Calculations on rhombohedral Al1 Ga1 O3 in R3c with DFT (PBE) yield a volume of 9.5 Å³/atom.

Calculations on trigonal Ge2 Pb1 in P-3m1 (with the lattice vectors of SnGe2) with DFT (PBEsol) yield a calculated band gap of 0.00 eV.

With DFT (PBE), we obtain for Cd1 Te1 (uniaxial strain ε = +1% along [111]) an energy relative to the unstrained cell of 0.544 meV/atom and a uniaxial stress, positive in tension of 0.477 GPa.

Calculations on rhombohedral Au1 Cl1 In1 N1 in R3m with DFT-LDA (remark: doubtful) yield a density of states within about 0.2 eV of the Fermi level of 0.131 states/eV per atom.

With DFT (PBEsol), we obtain for TaMo3CN in Cm an energy of formation of -0.36 eV/atom.

Calculations on tetragonal ordered Ge0.5Si0.5S2 in P-4m2 with r²SCAN+rVV10 yield an elastic constant C13 of 11.70 GPa, an elastic constant C33 of 29.29 GPa, an elastic constant C44 of 12.46 GPa and a Poisson's ratio (Hill average) of 0.255.

With DFT (PBEsol), we obtain for trigonal Co3 Fe1 Pt2 in P3m1 an energy of formation of 0.06 eV/atom.

With DFT (PBE), we obtain for cubic BP (biaxial ε∥ = +2.4%, (001) plane) an energy relative to the unstrained cell of 15.15 meV/atom and a mean in-plane stress, positive in tension of 8.411 GPa.

Calculations on cubic Ge1 In1 Mg1 in F-43m with DFT (PBE) yield an energy of formation of 0.01 eV/atom.

Calculations on N1 Ti1 with DFT (PBE) yield a bulk modulus of 279 GPa. When it is measured, the bulk modulus is 282 GPa (powder, radial X-ray diffraction in a diamond-anvil cell at 54.7 degrees).

Calculations on Ag with vdW-DF yield a volume of 19.2 Å³/atom. In the lab, it shows a volume of 17.05 Å³/atom (293 K, diffraction).

Calculations on MgCd4ZnTe6 in Cm (+1% biaxial strain in the (001) plane, other dimensions held) with DFT (PBE) yield a hole mass (harmonic mean over directions) of 0.188 m_e, an energy relative to the unstrained cell of 1.713 meV/atom and a mean in-plane stress, positive in tension of 0.774 GPa.

Calculations on AuI in P42/ncm with PBE+D3(BJ) yield a lowest optical phonon at the zone centre (negative if imaginary) of 18.63 cm⁻¹, a mean electronic relative permittivity of 7.612 and a long-wavelength refractive index (mean over directions) of 2.759.

With DFT (PBEsol), we obtain for Li2AgHF2 in P-3m1 an elastic constant C11 of 101.2 GPa, an elastic constant C12 of 35.57 GPa, an elastic constant C13 of 33.53 GPa, an elastic constant C33 of 130.6 GPa and an elastic constant C44 of -8.37 GPa.

With PET-OMAD-S+D3(BJ) (machine-learned potential), we obtain for monoclinic Al2 S3 in Cc a volume of 20.1 Å³/atom.

Calculations on hexagonal Ga2 Mg1 O6 Si1 in P-6m2 (P = 4.5 GPa) with PET-MAD-S 1.6 (machine-learned potential) yield a volume of 9.8 Å³/atom.

Calculations on AgAl3 in P4/mmm with DFT (PBEsol) yield a density of states within about 0.2 eV of the Fermi level of 0.345 states/eV per atom.

Calculations on hexagonal Mo1 Re1 S4 in P-6m2 (P = 3 GPa) with r²SCAN+rVV10 (remark: doubtful) yield a volume of 17.1 Å³/atom.

With CHGNet 0.3.0 (machine-learned potential), we obtain for α-Zr in P63/mmc (+2.25% shear strain between [0001] and [1-100]) an energy relative to the unstrained cell of 0.298 meV/atom and a shear stress of 0.185 GPa.

Calculations on tetragonal Li1 Mn2 S4 in I41/amd (with the lattice vectors of LiMn2Se4) with DFT (PBE) yield a net moment of 1.00 μB/atom.

With MACE-MPA-0 (machine-learned potential), we obtain for trigonal ordered Hg0.5Zn0.5S in P3m1 a bulk modulus of 57 GPa.

With r2SCAN meta-GGA, we obtain for cubic As1 Pd1 Si1 in F-43m a volume of 17.7 Å³/atom.

With SCAN, we obtain for trigonal Ir1 Se2 in P-3m1 (biaxial ε∥ = +1.2%, (0001) plane) (remark: doubtful: it includes the strain energy of another functional's geometry) an energy relative to the unstrained cell of 4.537 meV/atom.

With DFT (PBEsol), we obtain for cubic Li1 Mg1 Pt1 Sn1 in F-43m a density of states within about 0.2 eV of the Fermi level of 0.269 states/eV per atom and a mean Fermi velocity of 9.789 10⁵ m/s.

Calculations on GaInN2 in P4/mmm (at 3 GPa) with DFT (PBEsol) yield a volume of 11.2 Å³/atom.

Calculations on Mn6IrPt in P-6m2 (+1.5% biaxial strain in the (0001) plane, other dimensions held) with r2SCAN meta-GGA yield a density of states at the Fermi level of 0.843 states/eV per atom.

Calculations on hexagonal ordered Mo0.5W0.5S2 in P-6m2 (biaxial ε∥ = -1%, (0001) plane) with HSE06 hybrid DFT yield a calculated smallest direct gap of 2.153 eV. When unstrained Mo0.5W0.5S2 (alloy, 2H, P63/mmc) is measured, the smallest direct gap is 1.94 eV (80 K, reflectance spectroscopy).

With PBE+U, we obtain for Mg3Eu2Sb4 in Cmce a largest spin moment on one atom of 6.730 μB.

Calculations on rhombohedral C3 Pb2 Si3 Sn2 in R3m (P = 12 GPa) with r2SCAN meta-GGA yield a density of states within about 0.2 eV of the Fermi level of 0.258 states/eV per atom.

With DFT (PBEsol), we obtain for trigonal Lu1 O3 Y1 in P3m1 (biaxial ε∥ = -3%, (0001) plane) a mean electron mass of 0.48 m_e.

Calculations on trigonal Co1 Sc1 Se1 Te1 in P3m1 with DFT (PBEsol) yield an energy of formation of -0.72 eV/atom.

Calculations on rhombohedral In1 N2 Y1 in R-3m with DFT (PBEsol) yield a lowest optical phonon at the zone centre (negative if imaginary) of 109.5 cm⁻¹.